DFT results

Compound  Symmetry  Case  Method  Remark  Result  experimental value
CrV2WN4  P-6m2, hexagonal  -  PET-OMat-S (machine-learned potential)  -  c44 173.5 GPa; Poisson's ratio (Voigt–Reuss–Hill average) 0.244; longitudinal acoustic velocity (polycrystalline average) 8.245 km s⁻¹; aggregate shear-wave velocity VS 4.800 km s⁻¹; θD from elastic constants 763.1 K  -
ordered Ca2NCl0.5I0.5  R-3m, rhombohedral  -  PET-OMat-S+D3(BJ) (machine-learned potential)  -  c44 34.42 GPa; Poisson's ratio (Voigt–Reuss–Hill average) 0.217; longitudinal acoustic velocity (polycrystalline average) 5.598 km s⁻¹; aggregate shear-wave velocity VS 3.364 km s⁻¹; θD from elastic constants 405.6 K  -
In3Al3As2Sb4  P3m1, trigonal  -  SG4  -  c44 19.91 GPa; Poisson's ratio (Voigt–Reuss–Hill average) 0.302; Vickers hardness predicted by an empirical model 3.633 GPa; longitudinal acoustic velocity (polycrystalline average) 4.130 km s⁻¹; aggregate shear-wave velocity VS 2.201 km s⁻¹; θD from elastic constants 236.7 K  -
ordered Cd0.8Zn0.2S  R3m, rhombohedral  -  PET-MAD-S 1.6 (machine-learned potential)  -  c44 14.42 GPa; Poisson's ratio (Voigt–Reuss–Hill average) 0.374; longitudinal acoustic velocity (polycrystalline average) 4.252 km s⁻¹; aggregate shear-wave velocity VS 1.906 km s⁻¹; θD from elastic constants 221.4 K  -
Hf2InN  R-3m  -  PET-OMat-S (machine-learned potential)  -  c44 64.16 GPa; Poisson's ratio (Voigt–Reuss–Hill average) 0.283; longitudinal acoustic velocity (polycrystalline average) 4.412 km s⁻¹; aggregate shear-wave velocity VS 2.428 km s⁻¹; θD from elastic constants 313.5 K  -
LiYbAu2P2  P-3m1  -  DFT (r2SCAN)  -  c44 13.20 GPa; Poisson's ratio (Voigt–Reuss–Hill average) 0.344; longitudinal acoustic velocity (polycrystalline average) 3.101 km s⁻¹; aggregate shear-wave velocity VS 1.514 km s⁻¹; θD from elastic constants 191.3 K  -
Pd12InSn2  I4/m, tetragonal  -  PET-OMAD-S (machine-learned potential)  -  c44 65.34 GPa; Poisson's ratio (Voigt–Reuss–Hill average) 0.373; longitudinal acoustic velocity (polycrystalline average) 4.500 km s⁻¹; aggregate shear-wave velocity VS 2.026 km s⁻¹; θD from elastic constants 273.4 K  -
Ga3In4As4Sb3  R3m, rhombohedral  -  MACE-MPA-0 (machine-learned potential)  -  c44 18.88 GPa; Poisson's ratio (Voigt–Reuss–Hill average) 0.302; Vickers hardness predicted by an empirical model 3.324 GPa; longitudinal acoustic velocity (polycrystalline average) 3.818 km s⁻¹; aggregate shear-wave velocity VS 2.034 km s⁻¹; θD from elastic constants 218.4 K  -
ordered Cs0.5Rb0.5HCl2  I422, tetragonal  -  MACE-MPA-0 (machine-learned potential)  -  c44 2.40 GPa; Poisson's ratio (Voigt–Reuss–Hill average) 0.390  -
Ba3MnO4  R-3c, rhombohedral  -  PET-OMat-S (machine-learned potential)  -  c44 30.85 GPa; Poisson's ratio (Voigt–Reuss–Hill average) 0.310; longitudinal acoustic velocity (polycrystalline average) 4.316 km s⁻¹; aggregate shear-wave velocity VS 2.267 km s⁻¹; θD from elastic constants 279.0 K  -
Sn2TiS6  P-31m  -  rev-vdW-DF2  -  c44 10.08 GPa; Poisson's ratio (Voigt–Reuss–Hill average) 0.261  -
ZrPd2Al  P63/mmc, hexagonal  -  PET-OMAD-S (machine-learned potential)  -  c44 41.62 GPa; Poisson's ratio (Voigt–Reuss–Hill average) 0.341; longitudinal acoustic velocity (polycrystalline average) 5.109 km s⁻¹; aggregate shear-wave velocity VS 2.508 km s⁻¹; θD from elastic constants 327.7 K  ZrPd2Al (Fm-3m): Debye temperature = 189 K (polycrystal, calorimetric, T³ term of the low-temperature heat capacity)
Ti2Co3Ag2  R3m, rhombohedral  -  EAM (force field)  -  c44 43.99 GPa; Poisson's ratio (Voigt–Reuss–Hill average) 0.345; longitudinal acoustic velocity (polycrystalline average) 5.078 km s⁻¹; aggregate shear-wave velocity VS 2.467 km s⁻¹; θD from elastic constants 336.1 K  -
MgHg5Se2Te4  P3m1, trigonal  -  PET-OMat-S (machine-learned potential)  -  c44 11.10 GPa; Poisson's ratio (Voigt–Reuss–Hill average) 0.335; longitudinal acoustic velocity (polycrystalline average) 2.772 km s⁻¹; aggregate shear-wave velocity VS 1.380 km s⁻¹; θD from elastic constants 141.6 K  -
Ta2MnIr2NiZn2  P-4m2, tetragonal  -  PET-OMat-S (machine-learned potential)  -  c44 109.1 GPa; Poisson's ratio (Voigt–Reuss–Hill average) 0.353; longitudinal acoustic velocity (polycrystalline average) 4.642 km s⁻¹; aggregate shear-wave velocity VS 2.210 km s⁻¹; θD from elastic constants 304.8 K  -
SrCuSb  P4/nmm, tetragonal  on the lattice of SrCuBi  DFT (PBEsol)  doubtful: differences from other cells or methods may come from unequal k-meshes, smearings or other settings  c44 24.21 GPa  -